orthorhombic Al5Ga3N8 [C222, No. 21], +1.5% uniaxial strain along [100], other dimensions held by DD-r²SCANH -> computed minimum direct energy gap 4.217 eV
tetragonal La2Pd2Tl [P4/mbm, No. 127] by r2SCAN -> D_calc 9.204 g/cc, mean NN distance 2.951 Å, lattice constant a 8.009 Å, cell length c 3.910 Å, ⟨d_NN⟩ (Tl site, 4-fold coordination) 3.166 Å
tetragonal ScTi2Cr3 [P4/mmm, No. 123] by PBEsol+SOC (remark: not the ground state) -> net magnetization 0.85 μB/atom
orthorhombic Cr6FeCoB4 [Amm2, No. 38], +1.6% biaxial strain in the (001) plane by r2SCAN -> density of states within about 0.4 eV of the Fermi energy 0.728 states/eV per atom, strain energy 8.606 meV per atom, mean biaxial stress (tension positive) 9.552 GPa
trigonal Ca2PdAu3Cd2 [P3m1, No. 156] by HSEsol+SOC -> cell volume per atom 21.0 Å³/atom
tetragonal RbCuMnTe2 [I-4m2, No. 119] by PBEsol -> cell volume per atom 27.5 Å³/atom
PaRu2In [Fm-3m], +1.6% biaxial strain in the (001) plane, other dimensions held by PBEsol -> strain energy 10.94 meV per atom, mean biaxial stress (tension positive) 5.966 GPa
Zr2Ti2S7Se [Cm] by r2SCAN -> formation energy per atom -1.61 eV atom⁻¹
In4Te3 [Pnnm], -4.5% biaxial strain in the (100) plane, other dimensions held by HSE06 (remark: doubtful) -> computed band-gap energy 0.31 eV; vs expt.: unstrained In4Te3 (Pnnm): band gap 0.48 eV
cubic Be5Fe [F-43m, No. 216], +1.5% uniaxial strain along [001] by PBEsol -> computed band-gap energy 0.00 eV
Be2HgZn2Se5 [R3m] by SevenNet-l3i5 (machine-learned potential) (remark: without LO-TO splitting) -> ω_max(Γ) 514 cm^-1
scheelite SrWO4 [I41/a], -3% uniaxial strain along [110] by DD-RSH-CAM -> computed band-gap energy 7.72 eV
tetragonal URh5Al2 [I4/mmm, No. 139] by MACE-MPA-0 (machine-learned potential) -> polycrystalline shear modulus in the Voigt-Reuss-Hill approximation 78.50 GPa, polycrystalline Young's modulus (Hill) 208.8 GPa, C11 312.1 GPa, C12 154.3 GPa, C13 160.2 GPa, C33 272.9 GPa
TaCu5 [P-62m], +1% uniaxial strain along [0001] by PET-MAD-S 1.6 (machine-learned potential) -> cell volume per atom 12.7 Å³/atom
tetragonal Ti4Mn3Fe [P4/mmm, No. 123], +1% biaxial strain in the (100) plane by r2SCAN -> density of states within about 0.2 eV of the Fermi energy 0.959 states/eV per atom, strain energy 2.798 meV per atom, mean biaxial stress (tension positive) 3.752 GPa
hexagonal TlHgNO3Cl2 [P6_3/mmc, No. 194] by PBEsol -> formation energy per atom -0.65 eV atom⁻¹
Mg4SnSe2Te3 [R3m] by HSE06 -> computed minimum direct energy gap 1.548 eV
SrZnO2 [P4/mmm] by r2SCAN -> density of states within about 0.2 eV of the Fermi energy 0.056 states/eV per atom
tetragonal UBiTe [P4/nmm, No. 129], +2% biaxial strain in the (001) plane by HSE06 -> density of states within about 0.2 eV of the Fermi energy 0.275 states/eV per atom, degree of spin polarisation around E_F 37.97 %, maximum local spin moment 2.708 μB
rhombohedral Nb2CoAl3 [R-3m, No. 166] by SevenNet-l3i5 (machine-learned potential) -> polycrystalline shear modulus in the Voigt-Reuss-Hill approximation 78.86 GPa, polycrystalline Young's modulus (Hill) 203.5 GPa, C11 249.7 GPa, C12 109.2 GPa, C13 106.0 GPa, C33 323.8 GPa
cubic Ba3GeO [Pm-3m, No. 221], on the lattice of Ba3SnO by PBEsol -> bulk elastic modulus 34 GPa
rhombohedral BiSc3O6 [R-3, No. 148] by LDA -> cell volume per atom 13.1 Å³/atom
L12 Fe3Ga, -0.75% uniaxial strain along [111] by optPBE-vdW -> cell volume per atom 12.2 Å³/atom; vs expt.: unstrained Fe3Ga (Pm-3m): volume 12.45 Å³/atom (diffraction)
CeTeF [P4/nmm] by SevenNet-l3i5 (machine-learned potential) -> lowest q = 0 optical phonon frequency ν_opt (minus sign if imaginary) 53.80 cm^-1